Simulation summary

Q: What does MEAM (force field) give for the (101) face of Pt₃Al (space group I4/mcm) (8.9 Å film) (remark: doubtful)?
A: The surface energy is 1.8 J/m².

Task: estimate the HSE06@PBE result for ordered Hf₀.₅Zr₀.₅O₂ (space group P2₁).
Answer: calculated band gap 6.1 eV

Q: What does MACE-MPA-0 (machine-learned potential) give for a neutral potassium monovacancy in KPd₂O₃ (space group R3̄m) (24-atom cell, from the pure elements)?
A: The formation energy is 2.6 eV.

Task: estimate the DFT-PBE result for a two-dimensional crystal of GeBi₂Se₂Te₂.
Answer: ionization energy 5.1 eV

Task: estimate the PBE+D3(BJ) result for a two-dimensional crystal of BiSbTe₃ (space group C2/m) (1 layer).
Answer: ionization energy 5.1 eV

Task: estimate the revPBE result for an aluminum-for-mercury substitution in ordered Cd₀.₅Hg₀.₅Te (space group P4̄m2) (12.5% Al).
Answer: calculated gap between filled and empty levels 0.000 eV

Q: What does PET-OMat-S (machine-learned potential) give for CdHgZnS₃ (space group Cm)?
A: The lowest optical phonon at the zone centre (negative if imaginary) is 36.36 cm⁻¹.

Task: estimate the HSE06@PBE result for the (100) face of ordered GeS₀.₇₅Se₁.₂₅ (space group C2) (10.2 Å film).
Answer: calculated band gap 2.1 eV

Task: estimate the PW91 result for the (0001) face of quartz (SiO₂) (space group P3₁21) (5.5 Å film).
Answer: electron affinity 4.5 eV
Measurements on SiO2 (amorphous) find an electron affinity of 0.9 eV (298 K).

Q: What does DFT-r2SCAN give for the (101̄0) face of lonsdaleite (C) (space group P6₃/mmc) (17.4 Å film, hydrogen-capped)?
A: The calculated smallest direct gap is 2.342 eV.
Measurements on bulk C (Fd-3m) find a smallest direct gap of 7.3 eV (ultraviolet reflectance with Kramers-Kronig analysis).

Q: What does DFT-PBE give for the (100) face of KLaTi₂O₆ (space group I4̄2m) (5.5 Å film)?
A: The surface energy is 0.6 J/m².

Task: estimate the HSE06@PBE result for a two-dimensional crystal of InAlS₃ (space group Cm) (2 layers) (remark: doubtful).
Answer: electron affinity 5.1 eV